Formula & Space group & Case & experimental value & Theory & Remark & Result \\
\hline
orthorhombic ordered Mg$_{0.375}$Cd$_{0.25}$Zn$_{0.375}$Se & Cmm2 & - & - & PET-OMat-S (machine-learned potential) & - & shear modulus (Hill average) 19.49 GPa; Young's modulus (Hill average) 51.55 GPa; Poisson's ratio (Hill average) 0.323; longitudinal speed of sound in a polycrystal 4.098 km/s; transverse speed of sound in a polycrystal 2.096 km/s; elastic Debye temperature 235.0 K \\
orthorhombic V$_8$N$_5$ & Cmmm & - & - & PET-OMat-S (machine-learned potential) & - & shear modulus (Hill average) 115.3 GPa; Young's modulus (Hill average) 300.9 GPa; Poisson's ratio (Hill average) 0.305; longitudinal speed of sound in a polycrystal 8.265 km/s; transverse speed of sound in a polycrystal 4.375 km/s; elastic Debye temperature 672.9 K \\
Pt7Cu & Fm-3m & - & - & EAM (force field) & - & shear modulus (Hill average) 73.78 GPa; Young's modulus (Hill average) 203.5 GPa; elastic constant C11 347.1 GPa; elastic constant C12 246.6 GPa; elastic constant C44 95.41 GPa; Poisson's ratio (Hill average) 0.379 \\
wurtzite indium nitride & P6$_3$mc & - & C12 = 104 GPa (298 K); InN (P63mc): C11 = 225 GPa (film, grazing-incidence inelastic x-ray scattering), C13 = 108 GPa (film, grazing-incidence inelastic x-ray scattering), C33 = 265 GPa (film, grazing-incidence inelastic x-ray scattering) & DFT (PBEsol) & doubtful & shear modulus (Hill average) 52.96 GPa; Young's modulus (Hill average) 140.6 GPa; elastic constant C11 213.3 GPa; elastic constant C12 109.0 GPa; elastic constant C13 89.13 GPa; elastic constant C33 223.2 GPa \\
rhombohedral YSc$_2$Al$_2$N$_5$ & R3m & - & - & PET-OMat-S (machine-learned potential) & - & shear modulus (Hill average) 118.4 GPa; Young's modulus (Hill average) 296.2 GPa; elastic constant C11 377.6 GPa; elastic constant C12 127.1 GPa; elastic constant C13 85.50 GPa; elastic constant C33 431.9 GPa \\
hexagonal BaAlGaO$_3$H$_2$ & P$\bar{6}$2c & - & - & SevenNet-0 (machine-learned potential) & - & shear modulus (Hill average) 31.74 GPa; Young's modulus (Hill average) 83.72 GPa; elastic constant C11 125.0 GPa; elastic constant C12 84.58 GPa; elastic constant C13 47.17 GPa; elastic constant C33 101.4 GPa \\
trigonal ordered Cd$_{0.25}$Zn$_{0.75}$O & P3m1 & - & - & PBE+D3 & - & shear modulus (Hill average) 29.46 GPa; Young's modulus (Hill average) 81.39 GPa; elastic constant C11 145.9 GPa; elastic constant C12 87.16 GPa; elastic constant C13 94.40 GPa \\
tetragonal Pd$_2$NCl & P$\bar{4}$m2 & on the lattice of Pt2NCl & - & PET-OMat-S (machine-learned potential) & - & shear modulus (Hill average) 16.76 GPa; Young's modulus (Hill average) 47.46 GPa; elastic constant C11 143.7 GPa; elastic constant C12 38.31 GPa; elastic constant C13 79.21 GPa; elastic constant C33 197.9 GPa \\
monoclinic In$_3$Ga$_2$AlN$_6$ & Cm & - & - & PET-MAD-S 1.6 (machine-learned potential) & - & shear modulus (Hill average) 79.35 GPa; Young's modulus (Hill average) 205.2 GPa; Poisson's ratio (Hill average) 0.293; Vickers hardness (empirical estimate) 11.98 GPa; longitudinal speed of sound in a polycrystal 6.587 km/s; transverse speed of sound in a polycrystal 3.565 km/s \\
tetragonal HfSi$_5$N$_8$ & I$\bar{4}$ & - & - & PET-MAD-S 1.6 (machine-learned potential) & - & shear modulus (Hill average) 92.67 GPa; Young's modulus (Hill average) 246.2 GPa; elastic constant C11 309.7 GPa; elastic constant C12 247.0 GPa; elastic constant C13 189.7 GPa; elastic constant C33 294.9 GPa \\
trigonal TaSiC$_2$ & P3m1 & - & - & PET-OMat-S (machine-learned potential) & - & shear modulus (Hill average) 66.48 GPa; Young's modulus (Hill average) 179.0 GPa; elastic constant C11 331.4 GPa; elastic constant C12 108.8 GPa; elastic constant C13 120.9 GPa; elastic constant C33 391.2 GPa \\
orthorhombic LaYRu$_6$Si$_4$ & Pmmm & - & - & PET-OMat-S (machine-learned potential) & - & shear modulus (Hill average) 70.35 GPa; Young's modulus (Hill average) 185.9 GPa \\
trigonal TaSi$_3$C$_4$ & P3m1 & - & - & SevenNet-0 (machine-learned potential) & - & shear modulus (Hill average) 94.06 GPa; Young's modulus (Hill average) 244.1 GPa; elastic constant C11 335.3 GPa; elastic constant C12 131.9 GPa; elastic constant C13 121.8 GPa; elastic constant C33 389.2 GPa \\
bcc iron & - & - & shear modulus = 82 GPa (α, 293 K), Young's modulus = 211.4 GPa (bcc), C11 = 237 GPa (α, single crystal), C12 = 134.7 GPa (bcc, single crystal, 298 K), C44 = 116 GPa (α (ferrite), single crystal) & EAM (force field) & - & shear modulus (Hill average) 80.38 GPa; Young's modulus (Hill average) 207.7 GPa; elastic constant C11 227.7 GPa; elastic constant C12 135.8 GPa; elastic constant C44 116.8 GPa \\
trigonal ordered Al$_{0.5}$Ga$_{0.5}$N & P3m1 & - & - & DFT (PBEsol) & - & shear modulus (Hill average) 112.3 GPa; Young's modulus (Hill average) 282.8 GPa; elastic constant C11 361.1 GPa; elastic constant C12 132.4 GPa; elastic constant C13 98.65 GPa \\
cubic Li$_6$CdCl$_8$ & Fm$\bar{3}$m & - & - & DFT (r2SCAN) & - & shear modulus (Hill average) 19.61 GPa; Young's modulus (Hill average) 48.61 GPa; elastic constant C11 52.75 GPa; elastic constant C12 20.27 GPa; elastic constant C44 22.25 GPa \\